DFT results

## ScInN2 (space group R3m), +1.5% uniaxial strain along [0001]
vdW-DF-cx results
calculated minimum vertical band gap: 1.343 eV

## ordered Sr0.25Ca0.75O (space group Pm-3m)
DFT (PBEsol) results
calculated minimum vertical band gap: 3.247 eV

## SrInP (space group P3m1)
HSE06 hybrid DFT results
calculated minimum vertical band gap: 0.932 eV

## Ba2YAuO6 (space group Fm-3m)
HSE06 hybrid DFT results
calculated minimum vertical band gap: 3.345 eV

## ordered In0.25Ga0.25Al0.5N (space group I-42m), (001) plane strained biaxially by -2.4%
GLLB-SC results
calculated minimum vertical band gap: 3.376 eV

## MgZnO2 (space group P-4m2)
DSH results
calculated minimum vertical band gap: 5.095 eV
experiment: MgZnO2 (alloy, P63mc): band gap = 4.5 eV (film)

## ZnSiN2 (zinc silicon nitride) (space group I-42d), (001) plane strained biaxially by -0.5%
HSE06 hybrid DFT results
calculated minimum vertical band gap: 4.823 eV

## Cd5ZnSeS3Te2 (space group Cm), (010)-plane biaxial strain: -3%, cell clamped out of plane
HISS+SOC results
calculated minimum vertical band gap: 1.821 eV
elastic strain energy: 20.75 meV/atom
average in-plane normal stress (+ tensile, − compressive): -4.245 GPa

## HgMg5S3Se3 (space group P3m1)
BEEF-vdW results
calculated minimum vertical band gap: 1.367 eV

## CsAgMgTe2 (space group I-4m2), uniaxial strain ∥ [100]: +3%
r2SCAN+rVV10 results
calculated minimum vertical band gap: 2.103 eV

## CaHfSiO5 (space group C2/c)
r2SCAN+D3(BJ)-ATM results
calculated minimum vertical band gap: 5.602 eV

## HfTi2Pt4Bi4 (space group I-42m), same cell size and shape as HfTi2Pt4Sb4
DFT-LDA results
calculated minimum vertical band gap: 0.974 eV

## KZrAsO5 (space group C2/c)
r2SCAN+rVV10 results
calculated minimum vertical band gap: 3.754 eV

## MgInAlSe4 (space group I-4), (110) plane strained biaxially by +1%
MVS results
calculated minimum vertical band gap: 3.115 eV

## Ba2BeN2 (space group I4/mmm), -0.75% uniaxial strain along [100]
DD-RSH-CAM+SOC results
calculated minimum vertical band gap: 2.087 eV

## Ag2ScInS4 (space group I-4), [001]–[100] shear strain: +1.2%
PBEsol0+SOC results
calculated minimum vertical band gap: 3.252 eV

## hexagonal boron nitride, [11-20]–[1-100] shear strain: +4.5%
HSE06 hybrid DFT results
calculated minimum vertical band gap: 5.894 eV
experiment: BN (hexagonal layered, P63/mmc): smallest direct gap = 6.36 eV (film, 300 K, photocurrent excitation spectroscopy)

## rock-salt GaN (space group Fm-3m), +2% uniaxial strain along [001], other dimensions held
sX-LDA results
calculated minimum vertical band gap: 3.221 eV
experiment: unstrained GaN (P63mc): band gap = 3.45 eV (298 K, direct)

## YAgSe2 (space group C2/m), (010) plane strained biaxially by -1%
r2SCAN meta-GGA results
calculated minimum vertical band gap: 2.111 eV

## HfSeH2 (space group R-3m)
Hartree-Fock results
calculated minimum vertical band gap: 7.345 eV

## Na2InAsI6 (space group R3)
TASK results
calculated minimum vertical band gap: 1.545 eV

## orthorhombic tridymite (silica) (space group C222_1), uniaxial strain ∥ [001]: -3%
PBEsol0 results
calculated minimum vertical band gap: 8.226 eV
experiment: unstrained SiO2 (P42/mnm): optical gap = 8.75 eV (single crystal, 290 K, optical absorption threshold)

## ordered Ba0.25Sr0.5Ca0.25Se (space group Cmmm), (010) plane strained biaxially by -0.75%
mTASK results
calculated minimum vertical band gap: 3.927 eV

## TlYS2 (space group R3m), same cell size and shape as CsYS2
DD-RSH-CAM results
calculated minimum vertical band gap: 3.659 eV

## WOCl4 (tungsten oxytetrachloride) (space group I4), (001)-plane biaxial strain: +1%, cell clamped out of plane
GLLB-SC results
calculated minimum vertical band gap: 3.351 eV

## zinc-blende indium phosphide, (110) plane strained biaxially by -2.25%
CAM-B3LYP results
calculated minimum vertical band gap: 3.827 eV
experiment: unstrained InP (sphalerite, F-43m): band gap = 1.35 eV (at Γ)

## Ga3InN4 (space group R3m)
revPBE0 results
calculated minimum vertical band gap: 2.427 eV
experiment: Ga3InN4 (alloy, P63mc): band gap = 2.55 eV (film, 105 nm, 295 K, optical transmission)

## titanite-type CaGe2O5 (space group C2/c)
DD-RSH-CAM results
calculated minimum vertical band gap: 6.546 eV

## TiSn2Se6 (space group C2/m), (001) plane strained biaxially by -2%
HSE06 hybrid DFT results
remark: doubtful
calculated minimum vertical band gap: 0.899 eV

## Al2Hf2O7 (space group C2/m)
DD-r2SCANH results
calculated minimum vertical band gap: 6.742 eV

## Pb2ZnO2I2 (space group C2/m)
M06-SX results
calculated minimum vertical band gap: 3.392 eV

## SrSnF6 (space group P312)
rev-vdW-DF2 results
calculated minimum vertical band gap: 5.170 eV